[isotropic Eliashberg theory in r2SCAN] thiospinel copper cobalt sulfide: Tc obtained from the isotropic Eliashberg equations with the r²SCAN functional = 2.1 K; vs experiment: superconducting temperature = 4.2 K (by resistivity, susceptibility and heat capacity, on a polycrystal)